DFT results

AlCsS₂ (space group C2/c, #15); DFT-r2SCAN; computed band gap: 4.1 eV
PbGaO₄B (space group Pnma, #62); r2SCANh; computed band gap: 4.4 eV
MnCoLiO₄ (space group P4₃22, #95); DFT-r2SCAN; computed band gap: 1.5 eV
TaFeLaCaO₆ (space group Pc, #7); r2SCAN+U; computed band gap: 2.5 eV
pyrochlore Zr₂Bi₂O₇; GW (G0W0@r2SCAN); computed band gap: 4.2 eV; vs experiment: Zr2Bi2O7 (defect fluorite, Fm-3m): band gap 2.27 eV (powder, UV-Vis-NIR diffuse reflectance)
AgAlTe2 (space group I-42d); DFT-HSE06; computed band gap: 2.1 eV; vs experiment: band gap 2.27 eV (300 K, room-temperature measurement quoted from Tell et al.)
Ti₄GeN₂ (space group Cmcm, #63); DFT-r2SCAN; computed band gap: 0.0 eV
Y₄Ra₃O₉ (space group R32, #155); DFT-HSE06; computed band gap: 4.4 eV
Al2TeSe2 (space group I41md); DD-r2SCANH with spin-orbit coupling; computed band gap: 3.9 eV
Ti₂MnZnO₆ (space group R3, #146); DFT-HSE06; computed band gap: 3.6 eV
PdMn₇N₂ (space group P4/mmm, #123); DFT-r2SCAN; computed band gap: 0.0 eV
Hg₃Cs₂I₈ (space group Cm, #8); DFT-r2SCAN; computed band gap: 2.1 eV